{"compound": "Sn2Si4C5Ge", "space_group": "P3m1, trigonal", "system": "under biaxial strain of +1.5% in the (0001) plane", "method": "PBE", "average DOS within approximately ±0.4 eV of the Fermi level [states/eV per atom]": 0.096, "strain energy per atom [meV per atom]": 5.251, "half-trace of the in-plane stress tensor (compression negative) [GPa]": 4.332}
{"compound": "chromium mononitride", "space_group": "I4/mmm, tetragonal", "method": "PW91", "average DOS within approximately ±0.4 eV of the Fermi level [states/eV per atom]": 0.447, "maximum spin magnetic moment on a single atom [μ_B]": 2.273, "measured": "CrN (orthorhombic antiferromagnetic, Pnma): ordered moment 2.36 μB (for Cr, neutron diffraction)"}
{"compound": "ZnCdNi4O8", "space_group": "F-43m, cubic", "system": "NSP calculation", "method": "PBEsol", "remark": "doubtful", "average DOS within approximately ±0.4 eV of the Fermi level [states/eV per atom]": 0.782}
{"compound": "Co2Ni5Al7", "space_group": "P2/m", "system": "+2.4% biaxial strain in the (010) plane", "method": "PBE", "average DOS within approximately ±0.4 eV of the Fermi level [states/eV per atom]": 0.485}
{"compound": "RhCo6Ni5", "space_group": "P3m1, trigonal", "system": "uniaxial [0001] strain of +1.6%", "method": "PBE", "average DOS within approximately ±0.4 eV of the Fermi level [states/eV per atom]": 1.183, "spin polarisation in the vicinity of the Fermi level [%]": -59.80, "maximum spin magnetic moment on a single atom [μ_B]": 1.766, "strain energy per atom [meV per atom]": 2.976, "stress along the uniaxial loading direction (positive for tension) [GPa]": 5.043}
{"compound": "TiSnSe4", "space_group": "Imma, orthorhombic", "method": "PBE+rVV10L", "average DOS within approximately ±0.4 eV of the Fermi level [states/eV per atom]": 0.380}
{"compound": "ZrTi3Si4", "space_group": "P21/m", "method": "PBE", "remark": "doubtful: the average over energy may be far from the value at the Fermi level itself, and can even change the other way", "average DOS within approximately ±0.4 eV of the Fermi level [states/eV per atom]": 0.403}
{"compound": "Pb3HfNb2O9", "space_group": "Cmmm, orthorhombic", "system": "under 6 GPa", "method": "PBE", "average DOS within approximately ±0.4 eV of the Fermi level [states/eV per atom]": 0.280}
{"compound": "Pb3C2Ge", "space_group": "P3m1", "method": "PBEsol", "average DOS within approximately ±0.4 eV of the Fermi level [states/eV per atom]": 0.244}
{"compound": "Nb3WO8", "space_group": "Immm, orthorhombic", "system": "under 20 GPa", "method": "MS2", "average DOS within approximately ±0.4 eV of the Fermi level [states/eV per atom]": 0.412}
{"compound": "GeWO5", "space_group": "Amm2", "method": "LDA", "remark": "doubtful", "average DOS within approximately ±0.4 eV of the Fermi level [states/eV per atom]": 0.108}
{"compound": "TiTa5C6", "space_group": "P-3m1", "method": "PBEsol", "average DOS within approximately ±0.4 eV of the Fermi level [states/eV per atom]": 0.308}
{"compound": "Nb3MoO8", "space_group": "C222", "system": "+1.5% uniaxial strain along [001]", "method": "PBEsol", "average DOS within approximately ±0.4 eV of the Fermi level [states/eV per atom]": 0.167, "strain energy per atom [meV per atom]": 1.780, "stress along the uniaxial loading direction (positive for tension) [GPa]": 3.487}
{"compound": "Mn5CdTe", "space_group": "P4/mmm", "method": "LDA", "average DOS within approximately ±0.4 eV of the Fermi level [states/eV per atom]": 0.975, "maximum spin magnetic moment on a single atom [μ_B]": 2.910}
{"compound": "SrLa2Cu2O6", "space_group": "I4/mmm, tetragonal", "system": "uniaxial [100] strain of -1%", "method": "PBEsol", "average DOS within approximately ±0.4 eV of the Fermi level [states/eV per atom]": 0.165, "strain energy per atom [meV per atom]": 0.987, "stress along the uniaxial loading direction (positive for tension) [GPa]": -2.292}
{"compound": "Hf4AgZnAl6", "space_group": "C2/m", "system": "+4.5% shear strain between [010] and [100]", "method": "PBEsol", "average DOS within approximately ±0.4 eV of the Fermi level [states/eV per atom]": 0.563, "strain energy per atom [meV per atom]": 9.451, "shear stress [GPa]": 3.987}
{"compound": "HfTiNbN3", "space_group": "I4mm", "method": "PBEsol", "average DOS within approximately ±0.4 eV of the Fermi level [states/eV per atom]": 0.404}
{"compound": "TiMo2NbS8", "space_group": "P3m1", "system": "-1% uniaxial strain along [1-100]", "method": "LDA", "average DOS within approximately ±0.4 eV of the Fermi level [states/eV per atom]": 0.303}
{"compound": "FeNiO2", "space_group": "C2/m, monoclinic", "method": "RPBE", "remark": "doubtful: the average over energy may be far from the value at the Fermi level itself, and can even change the other way", "average DOS within approximately ±0.4 eV of the Fermi level [states/eV per atom]": 0.751}
{"compound": "Nb3AsP2", "space_group": "Cm, monoclinic", "system": "42% unlike-species pairs, Cm ordering", "method": "PBE", "average DOS within approximately ±0.4 eV of the Fermi level [states/eV per atom]": 0.280}
{"compound": "Hf8C5", "space_group": "R-3m, rhombohedral", "system": "keeping the Ti8C5 lattice", "method": "PBEsol+SOC", "average DOS within approximately ±0.4 eV of the Fermi level [states/eV per atom]": 0.384}
{"compound": "Zr5TiN6", "space_group": "Pmmm, orthorhombic", "system": "under biaxial strain of -2% in the (001) plane", "method": "AM05", "average DOS within approximately ±0.4 eV of the Fermi level [states/eV per atom]": 0.337}
{"compound": "WMo2VS8", "space_group": "Imm2, orthorhombic", "system": "under biaxial strain of -2.4% in the (010) plane", "method": "rev-vdW-DF2", "average DOS within approximately ±0.4 eV of the Fermi level [states/eV per atom]": 0.289, "strain energy per atom [meV per atom]": 18.02, "half-trace of the in-plane stress tensor (compression negative) [GPa]": -6.994}
{"compound": "Ca2FeSbO6", "space_group": "P21/m", "system": "+4.5% biaxial strain in the (100) plane", "method": "PBE", "remark": "not the ground state; doubtful", "average DOS within approximately ±0.4 eV of the Fermi level [states/eV per atom]": 0.160, "spin polarisation in the vicinity of the Fermi level [%]": -35.50}
{"compound": "RhCo3Ni4Al8", "space_group": "P4/mmm, tetragonal", "system": "under +1.5% shear between [110] and [001]", "method": "PBE", "average DOS within approximately ±0.4 eV of the Fermi level [states/eV per atom]": 0.506}
{"compound": "rock-salt zinc telluride", "method": "r²SCAN", "average DOS within approximately ±0.4 eV of the Fermi level [states/eV per atom]": 0.366, "total energy per atom referenced to the wurtzite (B4) structure [meV per atom]": 332.8}
{"compound": "W3MoGe3Si5", "space_group": "Cm, monoclinic", "system": "uniaxial [001] strain of +0.8%", "method": "PBE", "average DOS within approximately ±0.4 eV of the Fermi level [states/eV per atom]": 0.182, "strain energy per atom [meV per atom]": 1.086, "stress along the uniaxial loading direction (positive for tension) [GPa]": 3.111}
{"compound": "NbSi7C4Ge4", "space_group": "P3m1, trigonal", "method": "LAK", "average DOS within approximately ±0.4 eV of the Fermi level [states/eV per atom]": 0.262}
{"compound": "TiIr2NbO8", "space_group": "Imm2", "method": "LDA", "remark": "doubtful", "average DOS within approximately ±0.4 eV of the Fermi level [states/eV per atom]": 0.314}
{"compound": "NbV3S8", "space_group": "C2/m, monoclinic", "method": "r²SCAN", "average DOS within approximately ±0.4 eV of the Fermi level [states/eV per atom]": 0.399, "spin polarisation in the vicinity of the Fermi level [%]": 84.81, "maximum spin magnetic moment on a single atom [μ_B]": 1.468}
{"compound": "Li2FeO3", "space_group": "C2/m", "system": "+2% biaxial strain in the (001) plane", "method": "LDA+U", "average DOS within approximately ±0.4 eV of the Fermi level [states/eV per atom]": 0.281, "spin polarisation in the vicinity of the Fermi level [%]": 100, "maximum spin magnetic moment on a single atom [μ_B]": 3.653}
{"compound": "Ta3VW2N6", "space_group": "Pmm2, orthorhombic", "system": "under biaxial strain of +3% in the (001) plane, other dimensions fixed", "method": "r²SCAN", "average DOS within approximately ±0.4 eV of the Fermi level [states/eV per atom]": 0.368, "strain energy per atom [meV per atom]": 49.02, "half-trace of the in-plane stress tensor (compression negative) [GPa]": 23.88}